At the PET-MAD-S 1.6+D3(BJ) (machine-learned potential) level, Cd2Zn3Se5 [I-4m2] shows a volume of 24.6 Å³ per atom. According to r2SCAN, KHS [R3m] has a volume of 23.1 Å³ per atom. At the r2SCAN level, Zr2MoO6 [C2/m] shows a volume of 11.3 Å³ per atom. According to r2SCAN, Sr3PbSb2O [I4mm] has a volume of 29.9 Å³ per atom. At the PBEsol level, Ca2Cu8Sb3As [Amm2] shows a volume of 17.1 Å³ per atom. At the SevenNet-0+D3(BJ) (machine-learned potential) level, MgCdI4 [P2/m] shows a volume of 34.6 Å³ per atom. At the PET-OMat-S (machine-learned potential) level, Ti3V2Mo [Cmmm] (remark: not the ground state) shows a volume of 15.5 Å³ per atom. At the r2SCAN+rVV10 level, RhNi3Si2 [Pmc2_1] shows a volume of 11.4 Å³ per atom. According to PBEsol, Sn5BiSe6 [C2/m] has a volume of 26.5 Å³ per atom. According to HSE06, Na2CdSiSe4 [I-42m] has a volume of 24.2 Å³ per atom. According to r2SCAN, ZrSeH2 [R3m] has a volume of 12.4 Å³ per atom. At the MACE-MPA-0 (machine-learned potential) level, AgAuHgO4 [P-1] shows a volume of 13.8 Å³ per atom. According to r2SCAN, MnPd6Sb [P4/mmm] has a volume of 15.6 Å³ per atom. At the MEAM (force field) level, ZrAg4 [I4/m] (remark: doubtful: it relaxed to a cell whose proportions differ from the given one's by over 8%) shows a volume of 18.1 Å³ per atom. At the PBEsol level, V2IrCo2 [P4/mbm] shows a volume of 11.9 Å³ per atom. According to PET-OMat-S (machine-learned potential), TaPd [P4/nmm] has a volume of 16.7 Å³ per atom. According to PBEsol, tantalum diarsenide [C2/m] has a volume of 17.6 Å³ per atom. At the PET-OMat-S (machine-learned potential) level, WCo5PtAl [Amm2] shows a volume of 12.2 Å³ per atom. According to PBEsol, Ti2Cr2Al7Ga5 [I-42m] has a volume of 14.8 Å³ per atom. At the r2SCAN level, Sc8Hf2Zr [P-1] shows a volume of 24.1 Å³ per atom. At the PET-OMAD-S (machine-learned potential) level, Al4PN3 [Pm-3m] shows a volume of 10.4 Å³ per atom. According to PET-MAD-S 1.6 (machine-learned potential), PdBiTe [P213] has a volume of 25.4 Å³ per atom. According to OFR2, Ta3NbN4O4 [C2] has a volume of 13.1 Å³ per atom. According to PBEsol, TbAg2Si2 [I4/mmm] has a volume of 17.9 Å³ per atom. Experiment gives it a volume of 18.29 Å³/atom (diffraction). At the r2SCAN level, lacunar spinel V4GaSe8 [F-43m] shows a volume of 20.4 Å³ per atom. As measured, it has a volume of 20.02 Å³/atom (diffraction). According to PBEsol, YCuS2 [Pnma] has a volume of 20.0 Å³ per atom. In the lab, it shows a volume of 21.06 Å³/atom (diffraction). At the r2SCAN level, fcc iridium shows a volume of 14.2 Å³ per atom. In the lab, it shows a volume of 14.15 Å³/atom (diffraction). At the r2SCAN+rVV10 level, AgAuPdSn [F-43m] shows a volume of 17.4 Å³ per atom. According to SevenNet-0 (machine-learned potential), Y2Sc2Cu4O4TeSe3 [I4mm] has a volume of 16.3 Å³ per atom. According to PBEsol, SrAg4 [Fmmm] has a volume of 22.3 Å³ per atom. At the SevenNet-l3i5 (machine-learned potential) level, Nb4CoRh3 [Fmm2] shows a volume of 15.8 Å³ per atom. At the r2SCAN+rVV10 level, Ti3Cu [P4/mmm] shows a volume of 15.5 Å³ per atom. As measured, it has a volume of 15.53 Å³/atom (diffraction).